Ga2AlN2P (Imm2), -0.5% isotropic strain within the (010) plane by DFT (LDA) => energy relative to the unstrained cell 0.757 meV/atom, mean in-plane stress, positive in tension -1.534 GPa
Sc2VPO8 (Amm2) by DFT-r2SCAN => mean electron mass 1.97 electron masses
Mo3AlC2 (P63/mmc) by DFT-HSE06 => bulk modulus 242 GPa
Rb2TiBrCl5 (I4mm), +0.75% uniaxial strain along [110] by DFT-PBEsol => volume 27.9 Å³ per atom
Ba2Y2O5 (P2_1/c) by DFT-PBEsol => extinction coefficient at 589 nm 0.000
VRh (Pmma), in the NbRh lattice by TPSS => net moment 0.62 μB per atom
Ni3Bi (I4/mmm) by WC => density of states within about 0.2 eV of the Fermi level 0.893 states/eV per atom, mean Fermi velocity 3.253 10⁵ m/s
C26H17I2NO4 (P-1) by HSE06+D3(BJ) => calculated band gap 3.89 eV
W2AlInS8 (Cm) by DFT-r2SCAN => density 5.260 g/cm³, mean distance to the nearest neighbour 2.350 Å, lattice constant a 11.32 Å, lattice constant b 6.913 Å, lattice constant c 6.242 Å, β of the conventional cell 97.97 °
LaPtGa3 (I4mm) by MS-B86bl => density of states within about 0.2 eV of the Fermi level 0.447 states/eV per atom
Mo2SSe3 (Pmm2) by HSE06+D3(BJ) (remark: doubtful: it includes the strain energy of another functional's geometry) => energy of formation -0.76 eV per atom
Fe3NiSi4 (R3), pressure: 7.5 GPa by AM05 => density of states within about 0.2 eV of the Fermi level 0.562 states/eV per atom, spin polarisation near the Fermi level -54.50 %, largest spin moment on one atom 0.634 μB
ordered Cd0.125Zn0.875O (P3m1) by DFT-HSE06 => calculated band gap 2.19 eV
niobium diboride (P6/mmm), in the WB2 lattice by TM => calculated band gap 0.00 eV [lab value: unstrained NbB2 (AlB2 type, P6/mmm): band gap 0 eV (a metal, no gap)]
Sr4CuAuSb2 (P4/mmm) by DFT-HSE06 => energy of formation -0.81 eV per atom
CoIn2 (Fm-3m) by OFR2 => volume 19.0 Å³ per atom [lab value: CoIn2 (Fddd): volume 18.46 Å³/atom (diffraction)]